Calculated properties

Calculations on C<sub>20</sub>H<sub>18</sub>FeO (#4) with r²SCAN+rVV10 yield a principal EFG component V<sub>zz</sub> at the Fe site of 11.6 ×10²¹ V/m², a Fe-site field-gradient asymmetry parameter of 0.05, a principal EFG component V<sub>zz</sub> at the O site of -18.9 ×10²¹ V/m², an O-site field-gradient asymmetry parameter of 0.92, an absolute value of the nuclear quadrupole coupling constant of oxygen of 11.7 MHz and a frequency of the uppermost O NQR line of 3.14 MHz.
With r²SCAN, we obtain for SiO<sub>2</sub> (#14) a K/G of 0.61, a longitudinal wave velocity of 4.26 km/s, a transverse speed of sound of 3.06 km/s, an average sound velocity of 3.31 km/s, a Debye characteristic temperature of 406 K and a glass limit of κ<sub>lat</sub> of 0.98 W m⁻¹ K⁻¹. Measurements on SiO2 (C2/c) find a mean speed of sound of 5.042 km/s (measured elastic constants). Measurements on SiO2 (amorphous, fused quartz) find a transverse speed of sound of 3764 m/s. Measurements on SiO2 (quartz, P3121) find a longitudinal speed of sound of 5.97 km/s (mean over crystal orientations). Measurements on SiO2 (α, P3121) find a Debye temperature of 572 K (calorimetric, from low-temperature specific heat).
Calculations on intermetallic Ni<sub>3</sub>Ru<sub>2</sub>Ir<sub>4</sub> (#12) with r²SCAN yield an electronic density of states at the Fermi level N(E<sub>F</sub>) of 1.06 per eV per atom.
Calculations on BaMgZn2Ge2 (P-3m1) with r²SCAN yield an absolute value of the nuclear quadrupole coupling constant of magnesium of 0.585 MHz, a frequency of the uppermost Mg NQR line of 0.176 MHz, a principal EFG component V<sub>zz</sub> at the Zn site of 7.33 ×10²¹ V/m², a Zn-site field-gradient asymmetry parameter of 0.00, an absolute value of the nuclear quadrupole coupling constant of zinc of 21.6 MHz and a frequency of the uppermost Zn NQR line of 6.49 MHz.
With r²SCAN, we obtain for the lanthanum gold gallium germanide La<sub>2</sub>Au<sub>4</sub>GaGe<sub>3</sub> (#115) a CIELAB lightness of 78, a CIE 1976 a* coordinate of -2, a b* coordinate in CIELAB colour space of 3 and a C* value in CIELAB color space of 4.
With r²SCAN+rVV10, we obtain for the gallium neptunium chloride GaNpCl<sub>4</sub> (#166) an atomic volume of 27 Å^3/atom.
Calculations on intermetallic Y<sub>3</sub>Mg<sub>3</sub>Pd<sub>2</sub>Cu (#189) with r²SCAN yield a real part of the dielectric function at 633 nm of -9.9 and a dielectric loss factor ε″ at 633 nm wavelength of 16.
With r²SCAN, we obtain for intermetallic ZrZnGa (#187) an orbital-resolved DOS at E<sub>F</sub> for Zr 4d (eV⁻¹ per Zr atom) of 0.82, an orbital-resolved DOS at E<sub>F</sub> for Zn 3d (eV⁻¹ per Zn atom) of 0.018, an orbital-resolved DOS at E<sub>F</sub> for Ga 4s (eV⁻¹ per Ga atom) of 0.009 and an orbital-resolved DOS at E<sub>F</sub> for Ga 4p (eV⁻¹ per Ga atom) of 0.13.
Calculations on intermetallic Ba<sub>2</sub>SrAg<sub>3</sub>Bi<sub>4</sub> (#115) with r²SCAN+rVV10 (remark: metallic, and in good metals electrons carry most of the heat) yield a K/G of 2.56, a longitudinal wave velocity of 2.90 km/s, a transverse speed of sound of 1.47 km/s, an average sound velocity of 1.65 km/s, a Debye characteristic temperature of 155 K and a glass limit of κ<sub>lat</sub> of 0.32 W m⁻¹ K⁻¹.
With r²SCAN+U, we obtain for Nd3MoO7 (P212121) an electron density-of-states effective mass of 7.9 m_e, a N<sub>C</sub> (300 K) of 5.6e+20 cm^-3, a CB1–CB2 separation within the CBM spin channel of 0.00 eV, a hole mass of 7.0 m_e, a m*<sub>DOS</sub>,h of 9.2 m_e and an effective density of states at the valence band edge at 300 K of 6.9e+20 cm^-3.
With r²SCAN+rVV10, we obtain for Y<sub>5</sub>SiSe<sub>5</sub> (#12) an atomic volume of 26 Å^3/atom.
With r²SCAN+rVV10, we obtain for intermetallic EuCdBi<sub>2</sub> (#139) a principal EFG component V<sub>zz</sub> at the Eu site of 2.74 ×10²¹ V/m², a Eu-site field-gradient asymmetry parameter of 0.00, an absolute value of the nuclear quadrupole coupling constant of europium of 59.8 MHz, a frequency of the uppermost Eu NQR line of 17.9 MHz, a principal EFG component V<sub>zz</sub> at the Cd site of -2.47 ×10²¹ V/m² and a Cd-site field-gradient asymmetry parameter of 0.00.